First-principles data

SnAg2SbBi2 (space group Cm) | BEEF-vdW | volume: 29.3 Å³ per atom
LiH4PCO3 (space group P2_1/c), ε = +2.4% along [010], all other strain components zero | r2SCAN+D3(BJ)-ATM | mean electron mass: 0.62 electron masses
HgZnSe2 (space group Cm), +1.5% uniaxial strain along [11-20], other dimensions held | BEEF-vdW | calculated band gap: 0.00 eV
HfS3 (space group P2_1/m), under uniaxial strain of +1% in the [010] direction | r2SCAN+D3(BJ) | calculated band gap: 1.53 eV [measured: unstrained HfS3 (monoclinic P2_1/m, P21/m): band gap 2.45 eV (single crystal, UV-VIS absorption)]
MgZn5Se2Te4 (space group P3m1), biaxially strained by +1.2% in the (0001) plane | HSE06 | calculated band gap: 1.69 eV
ordered Ta1.5Nb0.5O5 (space group Cm), under 4 GPa pressure | r2SCAN | lattice constant a: 7.640 Å | lattice constant b: 7.690 Å | lattice constant c: 6.771 Å | density: 6.930 g/cm³ | mean distance to the nearest neighbour: 1.921 Å | shortest distance from O to its first shell of neighbours: 1.868 Å
C3H12GaN (space group R3m), under 2 GPa pressure | HSE06+D3 | lowest optical phonon at the zone centre (negative if imaginary): -138.2 cm⁻¹
Ba2CaUO6 (space group Fm-3m) | PBEsol | volume: 16.1 Å³ per atom
Nb4Ir4Ga2BiSb (space group I-4) | HSE06 | volume: 19.0 Å³ per atom
TaPt4S6Se4 (space group P3m1) | LDA (remark: doubtful: it includes the strain energy of another functional's geometry) | energy of formation: -0.61 eV per atom
Pd2B (space group Pnnm), +2.25% biaxial strain in (001), no Poisson relaxation | r2SCAN | mean distance to the nearest neighbour: 2.124 Å | shortest distance from Pd to its first shell of neighbours: 2.124 Å | longest distance from Pd to its first shell of neighbours: 2.190 Å
TiMoAl6 (space group C2/m) | PET-OMat-S (machine-learned potential) (remark: without LO-TO splitting) | top optical phonon: 365 cm⁻¹
NiPt3O8 (space group P-3m1), biaxially strained by +2.25% in the (0001) plane | B3PW91 | calculated band gap: 2.17 eV
Ba4SbO6 (space group R-3c) | HSE06 | lowest optical phonon at the zone centre (negative if imaginary): -697.5 cm⁻¹
AgGa3AsPSe2 (space group P2), P2 order | HSE06 | calculated band gap: 1.26 eV
MgRhNiIn (space group F-43m) | r2SCAN-L | volume: 15.3 Å³ per atom